Simulation summary

According to r²SCAN, Li2CaCd4P4 in R-3m has a heat of formation of -0.62 eV per atom.

According to PBEsol, MgCrO4 in Cmcm has a PBEsol (∂P/∂T)_V at 300 K of 1.99 MPa/K.

At the PBE level, AlTaO4 in I4_1/amd shows a cell volume per atom of 10.8 Å³/atom. In the lab, AlTaO4 (C2/m) shows a volume of 11.73 Å³/atom (diffraction).

According to r²SCAN, Yb2Ni12P7 in P-6 has a density of 8.29 g/cc, a decomposition energy (negative if stable) of -13 meV/atom, an atomisation energy per atom of 4.76 eV per atom and a total DOS at the Fermi energy of 0.76 per eV per atom.

At the r²SCAN level, RbCoS2 in C2/c shows a heat of formation of -0.83 eV per atom.

According to QSGW, BaZrS3 in Pm-3m has a QSGW direct band gap of 2.16 eV. Measurements on BaZrS3 (Pnma) find a band gap of 1.78 eV (powder, diffuse reflectance).

At the PBE level, Ag2YScO4 in C2/m shows a cell volume per atom of 15.5 Å³/atom.

According to HSE06, AcSCl in P4/nmm has a calculated electronic band gap of 4.11 eV.

According to r²SCAN, Sr2EuSbO6 in Fm-3m has a cell volume per atom of 14.8 Å³/atom.

According to HSE06, BaLuF5 in C2/c has a calculated electronic band gap of 8.24 eV.

According to r²SCAN, Ca2VO4 in Fd-3m (remark: the magnetic order is undecided) has a maximum local magnetic moment of 0.74 Bohr magnetons, a net magnetization of 0.00 T and a magnetic energy difference ΔE = E_other − E_FM (lowest-energy other order) of 0.0 meV per magnetic atom.

According to PBE+U, Mn7O8 in I4/mmm has a density of 4.84 g/cc and a total DOS at the Fermi energy of 0.11 per eV per atom.

At the r2SCAN+rVV10 level, Cs2GdCl5 in Cmcm (remark: the magnetic order is undecided) shows a net spin moment of 0.00 μB per atom.

According to r2SCAN+rVV10, AgBiTe2 in P2_1/m has a net spin moment of 0.00 μB per atom.

At the r²SCAN level, YZn2Ga2 in I4/mmm shows a density of 6.66 g/cc, a decomposition energy (negative if stable) of -37 meV/atom, an atomisation energy per atom of 3.07 eV per atom and a total DOS at the Fermi energy of 0.21 per eV per atom.

At the r2SCAN+D4 level, hexagonal Bi2Ge2Te5 shows a net spin moment of 0.00 μB per atom.

At the r2SCAN+U level, KCrTi2O6 in C2/m shows a heat of formation of -2.88 eV per atom.

At the r²SCAN level, Eu2(CN2)F2 in I4/mmm shows a heat of formation of -2.25 eV per atom.

At the PBE level, KNbS2 in P63/mmc shows a net spin moment of 0.00 μB per atom.

According to PBE, Ni2CoCl6 in P-31m has a heat of formation of -0.65 eV per atom.

At the r2SCAN+rVV10 level, Ba2YInSe5 in Cmc2_1 shows an energy change ΔE on giving off solid Se of 1.42 eV per atom and a relative mass loss Δm/m_0 for the first Se removal step of 13.6 %.

According to PBEsol, HgZnGeS4 in I-4 has a cell volume per atom of 22.6 Å³/atom.

At the r²SCAN level, NiF4 in Cmce shows a heat of formation of -1.53 eV per atom.

According to PBE, Nb6Ni7Ga6 in P3m1 has a calculated electronic band gap of 0.00 eV.

At the HSE06 level, Be3H4F2 in C2 shows a calculated smallest direct gap of 7.13 eV and a density of 1.39 g/cc.

At the HSE06 level, Rb2SiF6 in Fm-3m shows a calculated smallest direct gap of 9.59 eV.

According to r2SCAN+rVV10, Tl2Pb6Te7 in Fm-3m has a G-modulus of 14 GPa and an elastic modulus (E) of 36 GPa.

At the r2SCAN+U level, LiVF3 in R3c shows a calculated smallest direct gap of 2.70 eV.

At the r²SCAN level, K2NpO4 in I4/mmm shows a cell volume per atom of 17.4 Å³/atom.

According to r²SCAN, Zr2Os3Al in P6_3/mmc has a heat of formation of -0.51 eV per atom.

According to r²SCAN, LuYF6 in P-6 has a cell volume per atom of 13.0 Å³/atom.

At the HSE06 level, Rb2K2PtSe5 in Pmma shows a calculated electronic band gap of 1.91 eV.